Calculated properties

Within DFT (PBEsol), tetragonal FeYB [P4/nmm] (pressurized to 4 GPa) is found to have a change in cell volume of -5.216 %. Within r2SCAN meta-GGA, tetragonal PdCo2Fe4Mn [I4/mmm] is found to have a calculated band-gap energy of 0.00 eV. Within HSE12s, tetragonal GaFeO4 [I4_1md] is found to have a highest spin moment of any atom of 3.118 Bohr magnetons. trigonal Fe2Si [P-3m1] (-1.6% strain applied along the [0001] axis) was studied in DFT-LDA, where its electronic density of states near the Fermi level (within about 0.2 eV) equals 0.630 states/eV per atom, its spin polarisation near the Fermi level equals 37.79 %, its highest spin moment of any atom equals 2.396 Bohr magnetons, its spin-orbit-induced magnetic anisotropy energy (positive for an easy axis) equals -0.054 meV per atom, its K_MCA (> 0 for an easy axis) equals -0.863 MJ/m³ and its orbital moment m_orb of the most strongly magnetic element equals 0.014 Bohr magnetons. orthorhombic Al2AgCo6 [Fmmm] was studied in HSE12s, where its net magnetic moment μ equals 1.28 μB per atom. Within LAK, tetragonal CuPt2Ta [P4/mmm] (remark: doubtful: it includes the strain energy of another functional's geometry) is found to have a formation enthalpy of -0.51 eV/atom. orthorhombic AgKF2 [Pmma] was studied in vdW-DF3-opt2, where its formation enthalpy equals -1.88 eV/atom. monoclinic Cu2GeS3 (strained +1.12% in shear between [001] and [010]) was studied in HSE06 hybrid DFT, where its calculated E_g^dir equals 1.444 eV, its strain energy per atom equals 0.255 meV per atom and its shear component of the stress tensor equals 0.441 GPa. Measurements on unstrained Cu2GeS3 (Cc) find a band gap of 1.65 eV (powder, 295 K, quantum-efficiency edge). SrCa3Cu4 [P3m1] (+1% uniaxial strain along [1-100]) was studied in HSE06 hybrid DFT, where its electronic density of states near the Fermi level (within about 0.2 eV) equals 0.435 states/eV per atom. Within r2SCAN+SOC, tetragonal CdK2Cl2Br2 [I4/mmm] is found to have a calculated E_g^dir of 3.402 eV. Within r2SCAN+rVV10, Sn2SSe [Pmc21] is found to have a mass density of 5.565 g cm⁻³, a nearest-neighbor distance averaged over all atoms of 2.663 Å, a unit-cell parameter a of 4.038 Å, a b-axis lattice constant of 4.533 Å, a lattice parameter c of 11.36 Å and a mean distance d_avg of the 3 nearest atoms from the Sn site of 2.706 Å. HgZnO2 [R-3m] was studied in r2SCAN meta-GGA (remark: doubtful), where its reciprocal of the direction-averaged inverse hole effective mass equals 1.264 mₑ. orthorhombic AlCd2Ba [Cmcm] was studied in DFT (PBEsol), where its formation enthalpy equals -0.23 eV/atom. Within r2SCAN meta-GGA, monoclinic NbRbCl6 [C2/m] is found to have a mean distance d_avg of the 6 nearest atoms from the Nb site of 2.363 Å. tetragonal Ag2NaGeSi [I4mm] (using the SrAg2GeSi cell parameters) was studied in DFT (PBEsol), where its nearest-neighbor distance averaged over all atoms equals 2.646 Å and its mean distance d_avg of the 16 nearest atoms from the Na site equals 3.372 Å. Within PET-MAD-S 1.6 (machine-learned potential), trigonal Ag2CaS2 [P-3m1] is found to have a minimum optical phonon frequency ω_min at the Γ point (imaginary modes negative) of 71.89 cm^-1.